DFT results

CdS (P63mc), on the lattice of CdSe
functional: PBEsol0
calculated band gap: 2.1 eV
lab value: unstrained CdS (P63mc): band gap = 2.4 eV (295 K)

Te (C2/m), at 1 GPa
functional: rev-vdW-DF2
remark: doubtful: it relaxed to a cell whose proportions differ from the given one's by over 8%
calculated band gap: 0.0 eV
lab value: Te (hexagonal, P3121) at ambient pressure: band gap = 0.32 eV (electrical conductivity)

TiIrPd2Si4 (Pm), biaxial ε∥ = -2%, (001) plane
functional: LDA
calculated band gap: 0.0 eV

MgZnO2 (P3m1), [1-100] axis strained by -1.5%, remaining dimensions unchanged
functional: GW (G0W0@LDA)
calculated band gap: 3.7 eV
lab value: MgZnO2 (alloy, P63mc): band gap = 4.5 eV (film)

Ti2TaNbO8 (Pnc2), constrained to the Al2TaNbO8 lattice
functional: LDA
calculated band gap: 0.0 eV

rutile-type tungsten dioxide, biaxial ε∥ = -1.2%, (001) plane
functional: LDA
calculated band gap: 0.0 eV

Ca6HfO8 (Fm-3m)
functional: HSE06@PBE
calculated band gap: 6.1 eV

Sr2ZrSnO6 (Amm2)
functional: PBE
calculated band gap: 2.4 eV

4H-silicon carbide, initially P63mc
functional: LAK
calculated band gap: 3.1 eV
lab value: band gap = 3.26 eV (4H, 300 K)

AlB3N4 (Amm2), under an applied pressure of 2 GPa
functional: rVV10
calculated band gap: 2.3 eV

wurtzite magnesium selenide
functional: AM05
calculated band gap: 2.7 eV
lab value: MgSe (zinc blende, F-43m): band gap = 4.05 eV (300 K)

InBAsSb (R3m)
functional: r2SCAN
calculated band gap: 0.0 eV

WSe2 (tungsten diselenide), 2D sheet
functional: HSEsol
calculated band gap: 2.1 eV

SiAl6 (C2/m)
functional: PBE
calculated band gap: 0.0 eV

PbCdGeS4 (I-4)
functional: PBEsol
calculated band gap: 2.0 eV

KNbO3 (potassium niobate) (C2/m)
functional: vdW-DF-C09
calculated band gap: 3.4 eV

PbTiO2S (Amm2), under an applied pressure of 12 GPa
functional: revTPSS
calculated band gap: 0.2 eV

WMoS4, 2D sheet, constrained to the WMoSe4 lattice
functional: PBE
calculated band gap: 0.8 eV

CaTiO3 (calcium titanate) (P4mm)
functional: GW (G0W0@PBE)
calculated band gap: 4.1 eV
lab value: CaTiO3 (perovskite, Pnma): band gap = 3.5 eV (approximate)

Fe4TeSO12 (Cmmm)
functional: HSEsol
calculated band gap: 0.0 eV

GaTe (gallium telluride), 2D sheet
functional: SCAN
calculated band gap: 1.7 eV

MoSeTe (P-3m1), biaxial ε∥ = +0.5%, (0001) plane
functional: optB88-vdW
calculated band gap: 0.4 eV

Pt2Pd2GeSi3 (Pm), -1.2% axial strain in the [100] direction
functional: SCAN
calculated band gap: 0.0 eV

GeSiO4 (P321), +2% axial strain in the [0001] direction
functional: PBEsol+D3(BJ)
calculated band gap: 3.5 eV

Mo2S3Te, 2D sheet
functional: HSE06
calculated band gap: 1.9 eV

Mg3H4O5 (P-3m1)
functional: PBE0
calculated band gap: 6.5 eV

TaNbO5 (Pmm2), biaxial ε∥ = -2%, (100) plane
functional: HSE06@PBE
calculated band gap: 3.7 eV

AlGa3N4 (P3m1)
functional: PW91
calculated band gap: 2.4 eV
lab value: Al0.25Ga0.75N (alloy, amorphous): optical gap = 4.1 eV (film, from transmission cutoff near 300 nm, UV-visible transmission)

PtNi5 (Pmmm)
functional: SCAN
calculated band gap: 0.0 eV

B1 lithium hydride, +1% axial strain in the [111] direction
functional: LDA
calculated band gap: 2.5 eV

B2 NiAl (Pm-3m), +1.5% biaxial strain in the (111) plane
functional: PBEsol
calculated band gap: 0.0 eV
lab value: unstrained NiAl (CsCl structure, Pm-3m): band gap = 0 eV (metallic, no gap)

TaO2Cl (tantalum dioxychloride) (P42/mmc), under an applied pressure of 4.5 GPa
functional: PBE+rVV10L
calculated band gap: 0.6 eV